Computed values

Q: What does PBEsol give for trigonal Cl$_6$InMgRb (P312) (in the RbMgBiCl$_6$ lattice)?
A: The lowest optical phonon at the zone centre (negative if imaginary) is 48.97 cm⁻¹, the mean electronic relative permittivity is 2.640, the long-wavelength refractive index (mean over directions) is 1.625 and the birefringence (extraordinary less ordinary index) is -0.104.

Task: estimate the PBEsol result for tetragonal NiRu$_5$Ti (P4/mmm).
Answer: elastic constant C33 268.1 GPa, elastic constant C44 90.20 GPa, Poisson's ratio (Hill average) 0.383, longitudinal speed of sound in a polycrystal 5.674 km/s, transverse speed of sound in a polycrystal 2.469 km/s and elastic Debye temperature 344.5 K

Q: What does r²SCAN give for monoclinic Al$_4$La$_4$SSe (C2/m)?
A: The density is 4.874 g/cm³, the mean distance to the nearest neighbour is 2.843 Å, the lattice constant a is 16.15 Å, the lattice constant b is 4.372 Å, the lattice constant c is 7.569 Å and the β of the conventional cell is 98.96 °.

Q: What does rev-vdW-DF2 give for half-Heusler RhScTe (+2.25% biaxial strain parallel to (001), zero out-of-plane strain) (remark: without LO-TO splitting)?
A: The highest zone-center phonon frequency is 202 cm⁻¹.

Q: What does PBEsol give for α-trisilicon tetranitride?
A: The formation energy is -1.22 eV per atom.
When it is measured, the formation enthalpy is -828.7 kJ/mol (powder, 298.15 K, fluorine combustion calorimetry).

Task: estimate the PBEsol result for monoclinic yttrium orthoniobate (P2$_1$/c).
Answer: volume 13.0 Å³ per atom
As measured, YNbO4 (C2/c) has a volume of 12.22 Å³/atom (diffraction).

Task: estimate the r²SCAN+SOC result for Lu4Ir2AgAuC2 (I4/mmm) (+3.38% shear strain between [100] and [001]).
Answer: density of states within about 0.2 eV of the Fermi level 0.248 states/eV per atom

Q: What does B3LYP+SOC give for tetragonal HgMgTe$_2$ (P$\bar{4}$m2) (+1% biaxial strain parallel to (001), zero out-of-plane strain)?
A: The lowest optical phonon at the zone centre (negative if imaginary) is 37.14 cm⁻¹.